[r2SCAN, with independent particles] Mn2O5Sc (Cmcm): imaginary part of the film's refractive index at 193 nm = 1.26, optical constant n of the film at a wavelength of 193 nm = 1.96, absorber thickness for OD = 3 at λ = 193 nm = 84 nm
[r2SCAN+rVV10, without spin-orbit coupling, over all directions] cesium silver antimony chloride double perovskite: average electron effective mass = 0.37 m_e
[r2SCAN meta-GGA] Cu2Hf3Os (P-3m1), (10-12) surface plane: γ_surf = 2.00 J/m^2
[BSE on r2SCAN] Cs2O2Pb (P-1): O K-edge XLD = 4.09 Mb, E_CBM − E_peak for the first O K-edge XANES peak (BSE) = 0.4 eV
[DD-r2SCANH with spin-orbit coupling] Ga4GeSb2Se (I-4): calculated bandgap = 0.62 eV
[HSE06 hybrid DFT] bismuth arsenate (P2_1/c): calculated bandgap = 4.81 eV
[r2SCAN+rVV10] kesterite Ag2S4SiZn, (213) surface plane (remark: perhaps lowered by a distortion): γ_surf = 0.69 J/m^2
[r2SCAN+rVV10] Laves phase Bi2Rb, (110) surface plane: E_vac − E_F = 3.24 eV
[Boltzmann equation in the hybrid HSE06] GeSi2Sn (I-42d): relative coherence contribution to the lattice thermal conductivity at 300 K (BTE, HSE06) = 0.00 %, ratio of κ_L along the most conductive direction to that along the least conductive at 300 K (Boltzmann transport, HSE06) = 1.12, min. principal κ_L (300 K, BTE, HSE06) = 52.85 W m-1 K-1, mean frequency-normalised phonon linewidth at 300 K from HSE06 Boltzmann transport = 0.20 %, average lattice thermal conductivity at 300 K (HSE06) = 57.1 W m-1 K-1
[a fit to the RPA's screening (on r2SCAN's bands)] AgAsIn2Te2 (I-4m2): range-separation parameter μ = 1.13 Å⁻¹
[r2SCAN meta-GGA] Al2Ge3La2 (R-3m): atomic volume = 24.8 Å³ per atom
[r2SCAN meta-GGA] La3IrSn (Pnma): volumetric mass density = 7.27 g/cm3, decomposition energy ΔE_d (compound minus competing phases) = 70 meV per atom, cohesive energy = 5.22 eV per atom, total density of states (TDOS) at E_F = 0.97 per eV per atom
[r2SCAN meta-GGA] AgInS4Zn2 (I-42m): shear elastic modulus = 23 GPa, E-modulus = 63 GPa
[r2SCAN, without spin-orbit coupling, over all directions] Al4SiC4 (P63mc): average electron effective mass = 0.34 m_e
[HSE06 hybrid DFT] Ag3SnP7 (P21/m): lattice contribution to the a-axis thermal conductivity at 300 K (HSE06 + BTE) = 2.84 W m-1 K-1, κ_L along b at 300 K (BTE, HSE06) = 2.56 W m-1 K-1, phonon thermal conductivity along c at 300 K from Boltzmann transport calculations with the HSE06 hybrid functional = 2.57 W m-1 K-1, MFP below which phonons contribute 50% of κ_lat at 300 K (HSE06, BTE) = 71.0 nm, average lattice thermal conductivity without isotope scattering at 300 K from the Boltzmann transport equation using HSE06 = 2.72 W m-1 K-1, 4ph share of the total scattering rate of heat-carrying phonons at 300 K (HSE06 phonon BTE) = 9.0 %; vs experiment: thermal conductivity = 1.5 W/(m K) (polycrystal, 295 K, less the electrons' part, lattice part of the measured thermal conductivity)
[r2SCAN+rVV10] Sr3Pd2Bi3 (Cmcm): magnetic moment per atom = 0.00 μ_B/atom
[r2SCAN+rVV10] 3R-lithium titanium disulfide: bulk modulus K = 64 GPa
[evGW0] Ti9SnO20 (C2/m): calculated bandgap = 3.85 eV
[HSE06 hybrid DFT] La3O6Sc (Ia-3): E_form = -3.50 eV per atom
[r2SCAN meta-GGA] Be2Ta3 (P4/mbm), (211) surface plane: γ_surf = 3.03 J/m^2
[HSE06 hybrid DFT] BiGeTe3 (P-31m): calculated minimum direct energy gap = 0.76 eV
[r2SCAN+D4] Nb2Te (P4/nmm): volumetric mass density = 7.96 g/cm3, decomposition energy ΔE_d (compound minus competing phases) = 5 meV per atom, total density of states (TDOS) at E_F = 0.75 per eV per atom
[r2SCAN+U] MnGaSbO5 (Pbam): E_form = -1.77 eV per atom
[r2SCAN+rVV10] pyrite iron disulfide (Pa-3): magnetic moment per atom = 0.00 μ_B/atom